Simulation summary

With PBEsol, we obtain for Cd5SSe3Te in I4mm, #107 a D(E) averaged from about 0.2 eV below to about 0.2 eV above EF of 0.210 states/eV per atom.
Calculations on HfTiO in P3m1, #156 (on the lattice of HfZrO) with HSE06 yield a D(E) averaged from about 0.2 eV below to about 0.2 eV above EF of 0.249 states/eV per atom and an average vF of 5.595 10⁵ m/s.
With LDA, we obtain for HfTiSe4 in C2/m, #12 a D(E) averaged from about 0.2 eV below to about 0.2 eV above EF of 0.225 states/eV per atom.
Calculations on Pt3SSe3Te2 in P3m1, #156 with r2SCAN yield a D(E) averaged from about 0.2 eV below to about 0.2 eV above EF of 0.233 states/eV per atom.
Calculations on Y3Au2In in P4/mmm, #123 with r²SCAN+SOC yield a D(E) averaged from about 0.2 eV below to about 0.2 eV above EF of 0.554 states/eV per atom.
With PBEsol, we obtain for iridium (-2.25% uniaxial strain along [111]) a D(E) averaged from about 0.2 eV below to about 0.2 eV above EF of 0.898 states/eV per atom, an average vF of 7.966 10⁵ m/s, a ħω_p (directional average) of 10.83 eV, an in-plane Drude plasma frequency of 10.85 eV, a c-axis Drude plasma frequency of 10.79 eV and a bulk resistivity × MFP, directional mean of 3.666 10⁻¹⁶ Ω m². As measured, Ir (Fm-3m) has a product of resistivity and mean free path of 3.8 10⁻¹⁶ Ω m² (film, 295 K, by Fuchs' model, Fuchs-Sondheimer fit of resistivity against thickness).
Calculations on Zr3TiSi4 in Pm, #6 with LDA yield a D(E) averaged from about 0.2 eV below to about 0.2 eV above EF of 0.273 states/eV per atom.
With r²SCAN+rVV10+SOC, we obtain for ZrV2C2 in R-3m, #166 a D(E) averaged from about 0.2 eV below to about 0.2 eV above EF of 0.381 states/eV per atom.